{"compound": "La3Pt4", "space_group": "R-3, rhombohedral", "method": "r²SCAN", "bandgap calculated with spin–orbit coupling (SOC) [eV]": 0.00, "lab value": "band gap 0 eV (a metal, no gap)"}
{"compound": "Pd3Te8", "space_group": "R-3, rhombohedral", "method": "HSE", "bandgap calculated with spin–orbit coupling (SOC) [eV]": 0.00}